SnPd2Ag3 (space group C2), pressurized to 5 GPa | AM05 | density of states within about 0.2 eV of the Fermi level: 0.343 states/eV per atom
C20H14S2 (space group P21/c), pressurized to 2 GPa | TASK | electron effective mass: 2.35 electron masses
Ni3Pt4Co2Fe3 (space group P2/m) | r²SCAN (remark: doubtful: it includes the strain energy of another functional's geometry) | formation energy: -0.24 eV per atom
Cs3RbIr2Cl2Br10 (space group Pmm2), at 4 GPa | LDA (remark: doubtful: the smearing may have much effect on the result) | magnetic moment: 0.00 μB per atom
AgAu3Bi4O8 (space group R-3m) | TASK | electron effective mass: 0.47 electron masses
CuLaSrS3 (space group Cmcm), +1.6% [010] uniaxial strain, lateral dimensions fixed | HSE | calculated smallest direct gap: 2.560 eV; vs observed: unstrained CuLaSrS3 (alloy, Pnma): band gap 1.86 eV (diffuse reflectance)
V2BaO5 (space group C2/m) | r²SCAN | mean distance from the V site to its first shell of neighbours: 1.938 Å
InGaN2 (space group R-3m) | GGA-PBEsol | volume: 11.0 Å³ per atom